{"compound": "LaCrGe₃", "space_group": "P6₃/mmc, hexagonal", "system": "biaxially strained by +1.5% in the (101̄0) plane", "method": "LDA", "DOS near EF (about ±0.2 eV) [states/eV per atom]": 0.392, "spin polarisation of the electronic states near the Fermi level [%]": -50.75, "largest single-site spin moment (m_max) [μ_B]": 1.348, "observed": "unstrained LaCrGe3 (hexagonal BaNiO3-type, P63/mmc): ordered moment = 1.25 μB (for Cr)"}
{"compound": "rocksalt ZnTe", "system": "using the MnTe cell parameters", "method": "PBE", "DOS near EF (about ±0.2 eV) [states/eV per atom]": 0.474, "mean carrier speed at the Fermi energy [10⁵ m/s]": 6.738}
{"compound": "Fe₂CoPt₂", "space_group": "I4mm, tetragonal", "method": "LDA", "DOS near EF (about ±0.2 eV) [states/eV per atom]": 0.967, "spin polarisation of the electronic states near the Fermi level [%]": -37.00, "largest single-site spin moment (m_max) [μ_B]": 2.793}
{"compound": "RhCo3", "space_group": "Pm-3m", "method": "PBE", "DOS near EF (about ±0.2 eV) [states/eV per atom]": 1.340, "mean carrier speed at the Fermi energy [10⁵ m/s]": 2.821, "spin polarisation of the electronic states near the Fermi level [%]": -53.76, "GH [GPa]": 93.66, "E_VRH [GPa]": 242.9, "c11 [GPa]": 269.2}
{"compound": "Ti₂W₃", "space_group": "Fmmm, orthorhombic", "system": "(010) biaxial strain, ε∥ = -2.25%, ε⊥ = 0", "method": "PBE", "DOS near EF (about ±0.2 eV) [states/eV per atom]": 1.089, "strain-induced change in total energy [meV/atom]": 26.67, "mean in-plane normal stress in the tension-positive convention [GPa]": -11.89}
{"compound": "InAlNSb", "space_group": "P3m1, trigonal", "system": "ε_[0001] = +2%, uniaxial", "method": "PBEsol", "DOS near EF (about ±0.2 eV) [states/eV per atom]": 0.247}
{"compound": "Cd₂Cu₃S₃Se₂", "space_group": "R3m, rhombohedral", "method": "PBEsol", "DOS near EF (about ±0.2 eV) [states/eV per atom]": 0.584}
{"compound": "Hf₂TiN₃", "space_group": "P3̄m1, trigonal", "system": "biaxially strained by +3% in the (0001) plane", "method": "revTPSS", "DOS near EF (about ±0.2 eV) [states/eV per atom]": 0.357}